Computed values

formula	space group	theory	result	experiment
Si2C	Fd-3m	DFT-PBEsol	mass per unit volume 3.447 g/cm³; mean distance to the closest neighbouring atom 2.036 Å; unit cell dimension a 8.070 Å; mean bond length between the Si site and its 3 nearest neighbours 2.036 Å	-
hexagonal LaNi4Zn	P-6m2, #187	DFT-PBEsol	mass per unit volume 8.509 g/cm³; mean distance to the closest neighbouring atom 2.504 Å; unit cell dimension a 5.040 Å; lattice parameter c 3.895 Å; mean bond length between the Zn site and its 6 nearest neighbours 2.445 Å	-
monoclinic ordered Si0.5Sn0.5	Cc, #9	DFT-PBEsol	mass per unit volume 4.613 g/cm³; mean distance to the closest neighbouring atom 2.470 Å; unit cell dimension a 12.63 Å; lattice parameter b 7.276 Å; lattice parameter c 6.903 Å; interaxial angle β in the conventional cell 90.21 deg	-
orthorhombic WCrO6	Pmma, #51	DFT-PBE	mass per unit volume 4.719 g/cm³; mean distance to the closest neighbouring atom 1.740 Å; unit cell dimension a 7.223 Å; lattice parameter b 7.190 Å; lattice parameter c 4.496 Å; mean bond length between the Cr site and its 5 nearest neighbours 1.766 Å	-
trigonal S	P3221, #154	DFT-PBE	mass per unit volume 1.647 g/cm³; mean distance to the closest neighbouring atom 2.081 Å; lattice parameter c 4.422 Å; mean bond length between the S site and its 2 nearest neighbours 2.081 Å	S (α, orthorhombic, Fddd): density = 2 g/cm³
rhombohedral In3AlN3As	R3m, #160	DFT-PBE	mass per unit volume 5.855 g/cm³; mean distance to the closest neighbouring atom 2.100 Å; unit cell dimension a 7.224 Å; lattice parameter c 9.195 Å; mean bond length between the N site and its 4 nearest neighbours 2.183 Å	-
tetragonal LaFe2P2	I4/mmm, #139	DFT-PBEsol	mass per unit volume 6.788 g/cm³; mean distance to the closest neighbouring atom 2.367 Å; unit cell dimension a 3.785 Å; lattice parameter c 10.67 Å; mean bond length between the La site and its 22 nearest neighbours 3.350 Å	a = 3.838, c = 11.006 Å (295 K)
orthorhombic Mg2Cd3Hg3S8	P222, #16	DFT-r2SCAN	mass per unit volume 5.178 g/cm³; mean distance to the closest neighbouring atom 2.491 Å; unit cell dimension a 5.821 Å; lattice parameter b 5.860 Å; lattice parameter c 11.70 Å; mean bond length between the S site and its 4 nearest neighbours 2.531 Å	-
orthorhombic W3TiSi8	Immm, #71	DFT-PBEsol	mass per unit volume 8.471 g/cm³; mean distance to the closest neighbouring atom 2.602 Å; unit cell dimension a 4.528 Å; lattice parameter b 7.881 Å; lattice parameter c 9.053 Å; mean bond length between the Ti site and its 10 nearest neighbours 2.606 Å	-
Sc2InAlO6	R3	DFT (LDA)	mass per unit volume 5.086 g/cm³; mean distance to the closest neighbouring atom 1.964 Å; unit cell dimension a 5.206 Å; lattice parameter c 13.68 Å; mean bond length between the In site and its 6 nearest neighbours 2.173 Å	-
ZrCo3P2	P6/mmm	DFT-PBE	mass per unit volume 7.319 g/cm³; mean distance to the closest neighbouring atom 2.356 Å; unit cell dimension a 5.013 Å; lattice parameter c 3.440 Å; mean bond length between the Zr site and its 18 nearest neighbours 2.991 Å	-
HgCd2S2Se	Imm2	DFT-PBEsol	mass per unit volume 6.021 g/cm³; mean distance to the closest neighbouring atom 2.550 Å; unit cell dimension a 4.199 Å; lattice parameter b 12.59 Å; lattice parameter c 5.933 Å; mean bond length between the Cd site and its 4 nearest neighbours 2.558 Å	-